Simulation summary

[PET-OMat-S (machine-learned potential)] monoclinic NiIrGe2 (P2_1/c), -2.25% biaxial strain in the (001) plane: energy relative to the unstrained cell = 10.60 meV/atom, mean in-plane stress, positive in tension = -5.260 GPa
[r2SCAN] beta-NiAl: volume = 12 Å³/atom; vs experiment: volume = 11.96 Å³/atom (diffraction)
[PBEsol] orthorhombic NbNi5Pd3 (Imm2), on the lattice of NbPd3Au5: net magnetic moment = 0.2 μB/atom
[HSE06] Rb4HfSe4 (I-42m): density = 3.020 g/cm³, mean distance to the nearest neighbour = 2.885 Å, lattice constant a = 8.116 Å, lattice constant c = 13.96 Å, mean distance from the Se site to its first shell of neighbours = 2.520 Å
[r2SCAN] Nb, -1.6% biaxial strain in the (110) plane: volume = 18 Å³/atom; vs experiment: unstrained Nb (Im-3m): volume = 18.07 Å³/atom (diffraction)
[r2SCAN] tetragonal PbZn4S5 (I4/mmm): density = 5.611 g/cm³, mean distance to the nearest neighbour = 2.459 Å, lattice constant a = 3.811 Å, lattice constant c = 25.64 Å, mean distance from the S site to its 6 nearest neighbours = 2.651 Å
[HSE06] rhombohedral Pb3CdTe4 (R-3m): mean electron effective mass = 0.14 m_e
[PBEsol] monoclinic In4CuO7 (C2/m), at 16 GPa: density of states within about 0.4 eV of the Fermi level = 0.064 states/eV per atom
[r2SCAN] hexagonal TaRh3 (P6_3/mmc): bulk modulus = 285 GPa
[r2SCAN] K2O (P42/mnm): formation energy = -1.1 eV/atom; vs experiment: K2O (anti-fluorite, Fm-3m): formation enthalpy = -86.4 kcal/mol (298 K)
[rev-vdW-DF2] trigonal Sn2PtS3Se3 (P3m1), +1% uniaxial strain along [1-100]: energy relative to the unstrained cell = 0.742 meV/atom, uniaxial stress, positive in tension = 1.017 GPa
[rSCAN] tetragonal BaLuCuNiO5 (P4mm) (remark: doubtful: it includes the strain energy of another functional's geometry): formation energy = -2.2 eV/atom
[HSE06] hcp Al, +1.6% uniaxial strain along [0001], other dimensions held: density of states within about 0.2 eV of the Fermi level = 0.370 states/eV per atom, mean Fermi velocity = 16.96 10⁵ m/s
[PET-OMat-S+D3(BJ) (machine-learned potential)] rhombohedral Ga3In4As4Sb3 (R3m), at 2 GPa: volume = 28 Å³/atom
[LMBJ] monoclinic K2CdCl4 (C2/m): calculated band gap = 6.0 eV
[LDA (VWN)+SOC] tetragonal MgGa6Al (P4/mmm): density of states within about 0.2 eV of the Fermi level = 0.374 states/eV per atom
[r2SCAN] orthorhombic MgZn3STe3 (Amm2): mean electron effective mass = 0.15 m_e
[PBEsol] orthorhombic MnFe2PtNi2 (Pmmm): lattice constant a = 2.610 Å, lattice constant b = 3.566 Å, lattice constant c = 7.714 Å, density = 11.08 g/cm³, mean distance to the nearest neighbour = 2.514 Å
[r2SCAN] NiCo3Al4 (P4/mmm): bulk modulus = 193 GPa
[r2SCAN] orthorhombic Li2CdSiSe4 (Pmn2_1): density = 4.059 g/cm³, mean distance to the nearest neighbour = 2.381 Å, lattice constant a = 8.042 Å, lattice constant b = 7.147 Å, lattice constant c = 6.695 Å, mean distance from the Li site to its 4 nearest neighbours = 2.538 Å
[r2SCAN] cubic AlPd3 (Pm-3m): density of states within about 0.2 eV of the Fermi level = 0.754 states/eV per atom, mean Fermi velocity = 3.669 10⁵ m/s
[vdW-DF] orthorhombic Cu5Ir (Cmmm): density of states within about 0.2 eV of the Fermi level = 0.485 states/eV per atom
[HSE06] trigonal In2B2P3As (P3m1) (remark: doubtful: it includes the strain energy of another functional's geometry): formation energy = 0.1 eV/atom
[HSE06] trigonal LiAcFeH6 (P3m1), -0.5% uniaxial strain along [0001]: calculated band gap = 2.8 eV
[r2SCAN-L] HfTiZr2Co2Si6 (Cm): density of states within about 0.4 eV of the Fermi level = 0.714 states/eV per atom
[r2SCAN+D4] monoclinic C34H24Te2 (C2/c): volume = 10 Å³/atom
[MS0] tetragonal Pt3Ni3GeSi2 (I-4m2): density of states within about 0.2 eV of the Fermi level = 0.317 states/eV per atom
[TASK] Fe2P2O7 (P21/c): largest spin moment on one atom = 3.775 μB
[MN12-L] tetragonal SrTa2O6 (P4/mmm) (remark: doubtful): hole mass (harmonic mean over directions) = 1.445 m_e
[HSE06] rhombohedral KNaSr2Cl6 (R3), +2.25% uniaxial strain along [11-20], other dimensions held: mean distance to the nearest neighbour = 2.918 Å, shortest distance from Sr to its first shell of neighbours = 2.879 Å, longest distance from Sr to its first shell of neighbours = 2.955 Å
[PBEsol] triclinic SrCa7Ni4 (P1), +3% biaxial strain in the (100) plane: volume = 30 Å³/atom
[PBEsol+DMFT] A15 Nb3Ge (Pm-3n): largest lasting moment of a d shell in the paramagnet = 0.150 μB, largest instantaneous moment of a d shell = 1.729 μB, mass enhancement of the quasiparticles = 1.117